{"compound": "MgFe2F6", "space_group": "P-1", "method": "r2SCAN+U", "theoretical band-gap energy [eV]": 3.10}
{"compound": "MnGa4", "space_group": "Im-3m", "method": "r2SCAN meta-GGA", "V/N [A^3/atom]": 17.3}
{"compound": "ScHBr2", "space_group": "P63/mmc", "method": "r2SCAN+rVV10", "volumetric mass density [g/cc]": 4.44, "energy relative to the most stable decomposition products [meV atom⁻¹]": -10, "cohesive energy [eV/atom]": 3.91}
{"compound": "Cs3Al2F9", "space_group": "R3m", "method": "DFT-LDA", "V/N [A^3/atom]": 16.5, "experiment": "Cs3Al2F9 (P63/mmc): volume 17.80 Å³/atom (295 K, diffraction)"}
{"compound": "K3Mo2O2Cl8", "space_group": "Fmmm", "method": "r2SCAN+U+rVV10", "remark": "the magnetic order is undecided", "largest site-resolved magnetic moment [μ_B]": 0.85, "magnetization [T]": 0.00, "absolute value of the spin polarization at EF [%]": 0.0, "energy change from FM to the most stable non-FM ordering [meV per magnetic atom]": -4}
{"compound": "KRuO3", "space_group": "Pm-3m", "system": "double counting: following, kelvin: 600", "method": "PBEsol+DMFT at 600 K, paramagnetic", "DMFT bandgap Eg in the PM phase [eV]": 0.0, "effective mass enhancement from dynamical mean-field theory": 1.7, "DMFT Sommerfeld coefficient per mole of formula units [mJ/(mol K²)]": 14.8, "maximum persistent local magnetic moment along one axis in the paramagnetic state (DMFT) [μ_B]": 0.8, "largest unscreened (instantaneous) local moment along one axis within DMFT [μ_B]": 1.81}
{"compound": "KLi2As", "space_group": "Pmmn", "method": "r2SCAN meta-GGA", "formation enthalpy [eV/atom]": -0.72}
{"compound": "NaMnVO4", "space_group": "Cc", "method": "r2SCAN+U", "V/N [A^3/atom]": 12.8, "experiment": "NaMnVO4 (Pnma): volume 12.49 Å³/atom (293 K, diffraction)"}